formula  space group  functional  remark  bulk elastic modulus [GPa]  experiment
Ge5C3  #215  PBE  -  117  -
Nb2Hf4TiTaSi8  #65  PET-OMAD-S (machine-learned potential)  -  145  -
ordered Al1.5In0.5BPAs2  #5  MACE-MPA-0+D3(BJ) (machine-learned potential)  -  85  -
ordered In0.6Al0.2Ga0.2As  #8  PBEsol  -  61  -
chalcopyrite SnCdP2  #122  PBE  -  57  -
zinc-blende GaAs  -  GFN1-xTB (tight binding)  -  56  bulk modulus = 76.9 GPa (extrapolated to 0 K)
MoW2Si3Ge3  #5  PET-MAD-S 1.6 (machine-learned potential)  -  179  -
Ga5PN3As  #8  PET-MAD-S 1.6 (machine-learned potential)  -  122  -
GaScCu2O4  #164  SevenNet-0 (machine-learned potential)  -  136  -
ordered Cs0.5K0.5F  #123  PET-MAD-S 1.6+D3(BJ) (machine-learned potential)  -  26  -
Pb8AuPd  #21  PET-MAD-S 1.6 (machine-learned potential)  -  41  -
Co2NiSiGe  #156  PET-OMat-S (machine-learned potential)  -  184  -
ScIn3Si4O14  C2  SevenNet-l3i5 (machine-learned potential)  -  152  -
ordered Na6ZnSe0.5S3.5  #156  PET-OMat-S (machine-learned potential)  -  30  -
ordered In0.5Ga0.25Sc0.125Al0.125N  #5  GFN1-xTB (tight binding)  -  85  -
ordered Ba0.25Ca0.75TiO3  #229  rigid-ion Morse (force field)  -  173  -
ordered AlAs0.5P0.5  #8  PBEsol  -  79  -
NiPtCu6  #187  EAM (force field)  -  143  -
ordered CaSn0.5Ge0.5  #38  PBEsol  -  46  -
L10 NiPd  -  MACE-MPA-0 (machine-learned potential)  -  175  -
Cd2SnGeO6  R3  MACE-MPA-0 (machine-learned potential)  -  153  -
Mg3Zn2CdTe6  P31m  PET-OMat-S (machine-learned potential)  -  36  -
ordered Sn0.5Ge0.5Te  #123  PBEsol  -  51  -
ordered Sn0.5Ge0.5S0.5Se0.5  #31  LDA  -  40  -
BaSrZr2O6  I4mm  rigid-ion Morse (force field)  doubtful  181  -
AgTe3  #229  MACE-MPA-0 (machine-learned potential)  -  47  -
ordered Al0.5In0.5N  #115  PBEsol  -  166  -
rock-salt PbTe  -  LDA  -  49  bulk modulus = 39.8 GPa
ordered Ta0.5Nb0.5Al3  #12  MACE-MPA-0 (machine-learned potential)  -  161  -
HfTiCN  #123  PET-MAD-S 1.6 (machine-learned potential)  -  258  -
Cu8Ag4NiCo3  #156  EAM (force field)  -  127  -
ordered In0.4Ga0.6Sb  #44  MACE-MPA-0 (machine-learned potential)  -  45  -